DFT results

PET-OMat-S (machine-learned potential) predicts that Pb5STe4 (I4/mmm) has an elastic constant C44 of 10.85 GPa and a Poisson's ratio (Hill average) of 0.287.
PBEsol gives the titanium carbide Ti8C5 (R-3m) (under biaxial strain of +1% in the (0001) plane) a lattice constant a of 6.136 Å, a lattice constant c of 14.65 Å, a density of 4.622 g/cm³, a mean distance to the nearest neighbour of 2.105 Å, a shortest distance from Ti to its first shell of neighbours of 2.094 Å and a longest distance from Ti to its first shell of neighbours of 2.160 Å. In experiments on unstrained Ti8C5 (trigonal ordered, R-3m), a = 6.115, c = 14.9 Å.
PBE+D3(BJ) gives W2Mo2S7Se (P3m1) (under biaxial strain of -0.5% in the (0001) plane) a hole mass (harmonic mean over directions) of 0.856 m_e, an energy relative to the unstrained cell of 0.936 meV/atom and a mean in-plane stress, positive in tension of -1.485 GPa.
r²SCAN gives WVS2Se2 (P3m1) a net moment of 0.15 μB per atom.
Tersoff (force field) gives Ge3Si (R-3m) (under biaxial strain of +0.5% in the (0001) plane) a volume of 22.1 Å³ per atom.
PBEsol+D3(BJ) gives Ga2Al4PAs5 (P3m1) (+3.6% shear, axes [0001] and [1-100]) an energy relative to the unstrained cell of 2.842 meV/atom and a shear stress of 1.148 GPa.
SevenNet-0+D3(BJ) (machine-learned potential) gives Be2SnSiN4 (Aem2) a shear modulus (Hill average) of 107.3 GPa, a Young's modulus (Hill average) of 271.0 GPa, a highest zone-centre vibration of the computed cell of 838.3 cm⁻¹ and an energy relative to the I-4 order of 38.53 meV/atom.
PBEsol predicts that the scandium gallium aluminum nitride ScGa2AlN4 (P-42m) (at 4 GPa) has a volume of 11.6 Å³ per atom.
PW91 gives the magnesium cadmium zinc oxide Mg2CdZnO4 (P4mm) a volume of 11.0 Å³ per atom.
PBE predicts that the scandium tin silicide ScSn3Si4 (Pm-3m) (under biaxial strain of +1.5% in the (001) plane) has a density of 4.670 g/cm³, a mean distance to the nearest neighbour of 2.796 Å, a shortest distance from Sc to its first shell of neighbours of 2.796 Å, a longest distance from Sc to its first shell of neighbours of 2.857 Å and a strain normal to the (001) plane of -0.692 %.
PBE gives Hf2Nb3 (Fmmm) a volume of 19.6 Å³ per atom.
PBE+D3(BJ) gives WMoSe3Te (P3m1) a volume of 20.8 Å³ per atom.
HSE06 predicts that the dysprosium rhodium carbide DyRh3C (Pm-3m) has a net moment of 1.03 μB per atom.
rSCAN gives AlB2-type HfB2 (P6/mmm) a volume of 9.9 Å³ per atom. Experiment gives it a volume of 9.90 Å³/atom (diffraction).
PBEsol predicts that a sheet of WReSe4 (+1.2% biaxial strain in its plane) has a work function of 4.74 eV.
PBEsol gives SnSiO4 (F-43m) a density of 2.595 g/cm³, a mean distance to the nearest neighbour of 1.670 Å, a lattice constant a of 8.141 Å and a mean distance from the Sn site to its 4 nearest neighbours of 1.901 Å.
r²SCAN gives the gold tin antimonide AuSn8Sb (C222) a longest distance from Sb to its first shell of neighbours of 3.187 Å.
BLYP predicts that the potassium aluminum telluride KAlTe2 (P3m1) (fixed AgAlTe2 cell) has a mean Fermi velocity of 1.596 10⁵ m/s.
MACE-MPA-0 (machine-learned potential) gives NiCu4 (R-3m) a bulk modulus of 142 GPa.
PBE gives tetragonal GeO2 (under biaxial strain of +1% in the (001) plane) a strain normal to the (001) plane of -0.579 %.
PBEsol predicts that the titanium niobium vanadium nitride TiNbV2N4 (P3m1) (under biaxial strain of -3% in the (0001) plane) has a lattice constant a of 3.364 Å, a lattice constant c of 8.377 Å, a density of 6.040 g/cm³, a mean distance to the nearest neighbour of 1.943 Å, a shortest distance from V to its first shell of neighbours of 1.942 Å and a longest distance from V to its first shell of neighbours of 2.155 Å.
r²SCAN gives the magnesium cadmium beryllium sulfide MgCd2BeS4 (P3m1) a volume of 22.0 Å³ per atom.
HSE06@PBE gives Sr2ZrSnO6 (I4/m) a calculated band gap of 6.05 eV.
PBEsol predicts that the yttrium tantalum niobium oxide Y2TaNbO8 (C2) (under biaxial strain of -2.25% in the (100) plane) has an energy relative to the unstrained cell of 13.21 meV/atom and a mean in-plane stress, positive in tension of -7.784 GPa.
PET-OMat-S (machine-learned potential) gives Pt2GeSi (Pmc21) an energy of formation of -0.55 eV per atom.
PBE predicts that Cu2HgSiO4 (P-3m1) (remark: doubtful) has a net moment of 0.06 μB per atom.
WC gives Pb3Si3N8 (Pm) a volume of 13.8 Å³ per atom.
rigid-ion Morse (force field) gives Ge3SiO8 (R-3) (+1.6% uniaxial strain along [1-100], other dimensions held) an energy relative to the unstrained cell of 2.998 meV/atom and a uniaxial stress, positive in tension of 6.637 GPa.
PBEsol+SOC gives intermetallic PdCd (P-6m2) (fixed AgCd cell) a density of states within about 0.2 eV of the Fermi level of 0.497 states/eV per atom and a mean Fermi velocity of 6.814 10⁵ m/s.
PBEsol gives Ni6SiS2 (I4mm) a volume of 11.8 Å³ per atom.
PBEsol predicts that Cd5Zn2SSe6 (R3m) has a hole mass (harmonic mean over directions) of 0.197 m_e.
PBE gives intermetallic RhAg2Cu2Al5 (Cm) a volume of 15.8 Å³ per atom.